DFT results

At the GGA-PBE level, Ta3Co8Al [C2/m] shows a mean distance from Ta to its 12 nearest neighbours of 2.616 Å.
At the HSE level, the (11-20) surface of ilmenite NaBiO3 [R-3] (5.6 Å film) shows an ionization potential of 7.83 eV.
At the GGA-PBE level, a neutral O vacancy (10-fold site) in Hf₃NbO₈ [No. 121] (24-atom cell) shows a mean outward shift of the defect site's first shell of neighbours of -0.101 Å and a largest shift of a host atom of 0.266 Å.
According to GGA-PBE, the (11-20) Ga₃Al₂As₂Sb₃ surface [No. 160] (6.4 Å film) has a surface energy of 0.52 J/m².
According to GGA-PBE, MgZn3O4 [P3m1] has a theoretical widest gap near the Fermi level of 1.094 eV and a theoretical gap between filled and empty levels of 1.094 eV. As measured, MgZn3O4 (alloy, P63mc) has a band gap of 3.83 eV (film, optical absorption).
According to GGA-PBEsol, Ga2NP [P3m1] has a lattice constant a of 3.503 Å and a lattice constant c of 5.839 Å.
At the GGA-PBE level, the (100) Ti₃Nb surface [No. 139] (4.0 Å film) shows a density of states within about 0.2 eV of the Fermi level of 1.459 states/eV per atom.
According to GGA-PBE, the (11-20) Al₂AsBi surface [No. 156] (8.5 Å film) has an ionization potential of 4.71 eV.
According to GGA-PBEsol, NbW₂C₂N [No. 156] has a density of states within about 0.4 eV of the Fermi level of 0.189 states/eV per atom.
According to HSE, ordered Hf₀.₅Zr₀.₅O₂ [No. 65] has a theoretical band gap of 5.29 eV.
According to RPBE, the (110) surface of CoCu3 [P4/mmm] (7.0 Å film) (remark: doubtful: it includes the strain energy of another functional's geometry) has a surface energy of 1.36 J/m².
According to GGA-PBE, a neutral Hf vacancy in rock-salt HfC [Fm-3m] (32-atom cell, C-rich) (remark: doubtful: it includes the strain energy of another functional's geometry) has a formation energy of 6.98 eV.